Computed values

[GFN1-xTB (tight binding)] zincblende BP (#216), (110) in-plane biaxial strain of +2.4%: volume = 12.5 Å³ per atom; vs lab value: unstrained BP (F-43m): volume 11.68 Å³/atom (diffraction)
[MACE-MPA-0 (machine-learned potential)] hexagonal BaSrZn₂Ge₂ (#187): volume = 26.9 Å³ per atom
[PET-OMAD-S (machine-learned potential)] monoclinic InGaO₃ (#8), (100) in-plane biaxial strain of +1.5%: volume = 12.1 Å³ per atom; vs lab value: unstrained InGaO3 (P63/mmc): volume 11.42 Å³/atom (diffraction)
[PBEsol] hexagonal SrO (#194), initial space group P63/mmc: volume = 16.5 Å³ per atom; vs lab value: SrO (Fm-3m): volume 17.19 Å³/atom (298 K, diffraction)
[revPBE] cubic TaGe (#216): volume = 25.5 Å³ per atom
[EAM (force field)] Co3Pt2Ni3 (Pm), +4.5% uniaxial strain along [010]: volume = 12.1 Å³ per atom
[PBEsol] orthorhombic ZrTaSiGe (#25), (010) in-plane biaxial strain of +1%: volume = 17.2 Å³ per atom
[PBEsol] rhombohedral Hf₃MoC₄ (#166), (0001) in-plane biaxial strain of +0.75%: volume = 11.7 Å³ per atom
[PBEsol] RuRhAl2 (P4/mmm): volume = 13.1 Å³ per atom
[PBEsol] rhombohedral GeS (#160): volume = 19.2 Å³ per atom; vs lab value: GeS (Pnma): volume 20.54 Å³/atom (diffraction)
[PBE+D3(BJ)] cubic Ca₃AsSb (#221), +2.4% [110] uniaxial strain: volume = 32.1 Å³ per atom
[AM05] FeB-type TiSi (#62), +1.5% [001] uniaxial strain: volume = 14.6 Å³ per atom
[LDA] tetragonal CdSnSSe (#123), under 1 GPa: volume = 22.2 Å³ per atom
[SevenNet-l3i5 (machine-learned potential)] fluorite-type AuIn₂: volume = 25.0 Å³ per atom; vs lab value: volume 22.91 Å³/atom (diffraction)
[PBE+D3(BJ)] SnTiS2Se2 (P3m1): volume = 21.3 Å³ per atom
[PET-OMAD-S (machine-learned potential)] tetragonal SrTiO₃ (#99): volume = 11.8 Å³ per atom; vs lab value: SrTiO3 (Pm-3m): volume 11.85 Å³/atom (diffraction)